First-principles data

| crystal | symmetry | expt. | method | volume [Å³ per atom] |
|---|---|---|---|---|
| AuNa₂Sb | No. 63 | volume 25.62 Å³/atom (diffraction) | r2SCAN+rVV10 | 25.1 |